Crystal, Space group, System, Theory, Remark, Result, observed
LaCuGe (11-20), "P63/mmc, no. 194", 8.6 Å slab, PBE, doubtful, average DOS within approximately ±0.2 eV of the Fermi level 0.450 states/eV per atom, -
ordered SnPbPBr0.5Cl0.5, "P2/m, no. 10", -, PBE, -, ω_max(Γ) of the simulation cell 245.2 cm-1; ΔE_mix vs. P2/m SnPbPBr and P2/m SnPbPCl -0.468 meV atom⁻¹, -
TiSiO4 (100), "Cmmm, no. 65", 6.3 Å slab, PBE, -, VBM depth below vacuum 7.8 eV, -
MnInAl, "Fmmm, no. 69", "Ge atom occupying an Al lattice site (GeAl), doped with 25% germanium", PBEsol, -, cell length a 5.440 Å; lattice parameter b 8.399 Å; c 9.213 Å; average bond length at the dopant site (10 nearest neighbors) 2.792 Å; ΔV_atom/V_atom -1.112 %, -
ScInN2, P4/mmm, "(110) surface, 9.1 Å film", r2SCAN, -, VBM depth below vacuum 3.9 eV, -
Ti2V2CN, "C2/m, no. 12", -, MACE-MPA-0 (machine-learned potential), -, average volume per atom 12 Å³ per atom, -
CaFe2PAs, "I4mm, no. 107", -, SevenNet-l3i5 (machine-learned potential), -, average volume per atom 16 Å³ per atom, -
zinc-blende BP, F-43m, "(110) surface, 7.9 Å film", PBE, -, VBM depth below vacuum 5.7 eV, -
MnBi2Se2Te2, "P1, no. 1", "neutral Mn on the Bi site (MnBi) (site 2 of 2), cell size N_atoms = 28", rVV10, -, "avg. 1NN radial relaxation around the defect (+ outward, − inward) -0.107 Å; largest atomic shift in the host crystal 0.591 Å", -
ordered Al1.5In0.5GaTe2S2, "Pm, no. 6", -, PET-OMat-S (machine-learned potential), doubtful: the cell and its end members may not have kept one structure, ΔE_mix vs. Pm In2GaTe2S2 and Pm Al2GaTe2S2 -0.520 meV atom⁻¹, -
CoNiSi4, "P4/mmm, no. 123", "neutral Si interstitial (Si_{i}), relative to the pure elements, supercell of 24 atoms", PET-OMat-S (machine-learned potential), -, formation energy 3.6 eV, -
ordered Ga0.6Al0.4Sb (100), "Imm2, no. 44", 4.3 Å slab, PBEsol, -, computed min. direct gap 1.246 eV, "Ga0.6Al0.4Sb (alloy, F-43m): band gap = 1.16 eV (300 K, cast ingot, p-type 8.6e17 to 2.8e18 cm-3, optical)"
TaW3S7Se, P3m1, "neutral S vacancy (site 2 of 7), 36-atom cell", optB88-vdW, -, average DOS within approximately ±0.4 eV of the Fermi level 0.200 states/eV per atom, -
γ-Ge3N4, Fd-3m, "C substituting for N, 6.25% C", PBE, -, cell length a 8.339 Å; average bond length at the dopant site (4 nearest neighbors) 2.005 Å; ΔV_atom/V_atom 0.989 %, -
Co3NiSi8, Pm-3m, -, GFN1-xTB (tight binding), -, VRH shear modulus G 35.14 GPa; Young's modulus E in the Hill approximation 97.55 GPa; ΔE_mix vs. Fm-3m NiSi2 and Fm-3m CoSi2 -7.524 meV atom⁻¹, -
InGaScSb3, "I4mm, no. 107", "Zr atom occupying an In lattice site (ZrIn), substitution level 1/5", PET-MAD-S 1.6 (machine-learned potential), -, energy of substitution -0.7 eV, -
Nb4C3 (11-20), "R-3m, no. 166", 4.7 Å slab, PBEsol, -, computed bandgap 0.0 eV, -
ordered In0.5Ga0.5Sb (010), "Cm, no. 8", 8.7 Å slab, PBE, -, surface energy 0.3 J/m², -
BaSrZnTeO6, F-43m, -, PBEsol, -, average volume per atom 13 Å³ per atom, -
Fe2Co3 (001), "I4/mmm, no. 139", 21.3 Å slab, PW91, -, magnetic moment 2.1 μ_B/atom, -
V2TaAsS6, "Cm, no. 8", "2D sheet, 1-layer slab", PBE+D3(BJ), -, ΔHf -0.7 eV atom⁻¹, -
ordered PtS0.5Se1.5, "Pm, no. 6", "2D sheet, 1-layer slab", LDA, -, computed bandgap 1.4 eV, -
In, I4/mmm, "neutral N interstitial, 27-atom cell", AM05, -, average DOS within approximately ±0.4 eV of the Fermi level 0.449 states/eV per atom, -
NiIn2, "I4/mcm, no. 140", "Pt atom occupying a Ni lattice site (PtNi), substitution level 1/8", PBEsol, -, cell length a 6.422 Å; c 5.327 Å; average bond length at the dopant site (10 nearest neighbors) 2.770 Å; ΔV_atom/V_atom 1.313 %, -
GeSi2N4 (010), "P21/m, no. 11", 4.4 Å slab, HSE06@PBE, -, computed min. direct gap 2.020 eV, -
ordered Mg0.5Cd0.5Te (11-20), "P3m1, no. 156", 9.1 Å slab, LDA, -, VBM depth below vacuum 5.8 eV, -
Sb2SSeTe, "R3m, no. 160", "2D sheet, 1-layer slab", r2SCAN+D3(BJ), -, cleaving energy 0.4 J/m², -
Ag3PS4 (100), "Pmn21, no. 31", 3.8 Å slab, PBEsol, -, surface energy 0.4 J/m², -
Mg8ZnCdO10, P2/m, -, PBE, -, theoretical density 4.388 g/cc; avg. NN distance rNN 2.131 Å; cell length a 5.284 Å; lattice parameter b 3.045 Å; c 12.65 Å; conventional-cell β 98.16 deg, -
ordered Zr0.5Ti0.5O2, "Pnc2, no. 30", "Hf atom occupying a Zr lattice site (HfZr), substitution level 1/4", PBEsol0, -, computed largest eigenvalue gap in the neighborhood of the Fermi level 5.480 eV; computed energy of the lowest unoccupied state relative to the highest occupied state 5.480 eV, "undoped Zr0.5Ti0.5O2 (alloy, Pbcn): band gap = 3.65 eV (diffuse reflectance at room temperature)"
α-cristobalite SiO2 (100), -, 10.2 Å slab, PBE0@PBE, -, electron affinity (EA) 3.9 eV, SiO2 (amorphous): electron affinity = 0.9 eV (298 K)
Cu2Sb, "P4/nmm, no. 129", -, MACE-MPA-0 (machine-learned potential), -, average volume per atom 16 Å³ per atom, volume = 16.28 Å³/atom (diffraction)